First-principles data

When BeB2 (space group F-43m) is calculated with DFT (PBE), the enthalpy of formation is -0.01 eV atom⁻¹. Measurements on BeB2 (phase not stated) find a formation enthalpy of -15.5 kcal/mol (298 K).

When tetragonal Ca2 Na1 Pb2 Y1 (space group P-4m2) is calculated with hybrid DFT (HSE06), the theoretical min. direct gap is 0.85 eV.

We ran DFT (r2SCAN) on rhombohedral Ca2 Pd6 Zn11 (space group R-3m) and found that its volume is 15.9 Å³ per atom.

When rhombohedral B1 F4 Li1 (space group R-3) is calculated with r²SCAN+rVV10, the elastic shear modulus is 4.2 GPa and the elastic modulus (E) is 10.6 GPa.

When tetragonal Mo2 Nb1 O6 (space group P42/mnm) is calculated with DFT (PBEsol), the ρ is 6.28 g/cc and the total DOS at the Fermi energy is 0.37 per eV per atom.

When tetragonal Co1 Mn1 Ni2 (space group P4/mmm) is calculated with DFT (r2SCAN), the magnetization M is 1.72 μ_B/atom.

When hexagonal B6 Gd1 V2 (space group P6/mmm) is calculated with DFT (r2SCAN), the volume is 9.1 Å³ per atom.

When hexagonal Gd1 Hg2 (space group P6/mmm) is calculated with r²SCAN+rVV10 (remark: the magnetic order is undecided), the maximum atomic magnetic moment μ_max is 7.31 μ_B, the magnetic polarization J is 1.25 T, the spin polarization ratio at the Fermi energy (absolute value) is 24 % and the energy advantage of parallel spin alignment over the best alternative arrangement is 0.0 meV per magnetic atom.

When rhombohedral As1 S1 Tm1 Zn1 (space group R-3m) is calculated with DFT (r2SCAN), the enthalpy of formation is -1.31 eV atom⁻¹.

We ran DFT (r2SCAN) on monoclinic Li1 O4 Pt2 (space group C2/c) and found that its theoretical min. direct gap is 1.01 eV.

When MoTe3 (space group Imm2) is calculated with hybrid DFT (HSE06), the theoretical Eg is 0.00 eV.

When wolframite-type NiMoO4 is calculated with a Pourbaix diagram (r²SCAN+U, with tabulated energies of ions and oxides), the peak proportion of atoms other than oxygen and hydrogen passing into solution or the gas phase in the 1.23 to 1.8 V window at pH 0 is 100 %, the volume of O-bearing solid corrosion products normalised to the parent volume where the parent is least stable in the 1.23 to 1.8 V window at pH 0 is 0.0 and the maximum Pourbaix decomposition energy at pH 0 from 1.23 to 1.8 V is 0.14 eV atom⁻¹.

When Ca2NiWO6 (space group P21/c) is calculated with r²SCAN+U, the enthalpy of formation is -2.63 eV atom⁻¹.

We ran DFT (r2SCAN) on SrMnSi (space group P4/nmm) and found that its magnetization M is 0.00 μ_B/atom.

When monoclinic Cs3 O3 P1 Se1 (space group P21/m) is calculated with DFT (r2SCAN), the theoretical Eg is 3.99 eV.

We ran r²SCAN+U on cubic Co1 F6 Rb2 (space group Fm-3m) and found that its ΔE for F2 release is 2.38 eV per molecule and its mass of F2 liberated in step 1 per unit mass of starting material is 5.5 %.

When stannite Ag2ZnGeS4 is calculated with DFT (r2SCAN), the enthalpy of formation is -0.46 eV atom⁻¹. In the lab, Ag2ZnGeS4 (phase not stated) shows a formation enthalpy of -448.9 kJ/mol (298.15 K, from equilibrium with GeS, Ge and ZnS, extrapolated from about 500 K, EMF of galvanic cells).

We ran DFT (r2SCAN) on tetragonal O4 P1 Zr1 (space group I41/amd) and found that its enthalpy of formation is -2.80 eV atom⁻¹.

When rock-salt CoO is calculated with r²SCANh, the theoretical Eg is 2.62 eV.

When ZnGaHfN3 (space group R3m) is calculated with DFT (r2SCAN), the volume is 11.8 Å³ per atom.

When monoclinic Lu1 Mg3 S5 Tl1 (space group P2/m) is calculated with HSE06 with spin-orbit coupling, the offset of the lowest direct bandgap above the fundamental bandgap (HSE06 hybrid functional with spin–orbit interaction) is 0.00 eV and the HSE06 band gap reduction due to spin-orbit coupling is 0.14 eV.

When Pr5Si3O12N (space group P63/m) is calculated with DFT (r2SCAN), the volume is 13.8 Å³ per atom.

When tetragonal Ba1 Hg1 Si1 Te4 (space group I-4) is calculated with r²SCAN+rVV10, the volume is 35.5 Å³ per atom.

We ran hybrid DFT (HSE06) on tetragonal Hg2 O4 Si1 (space group I-42d) and found that its volume is 17.6 Å³ per atom.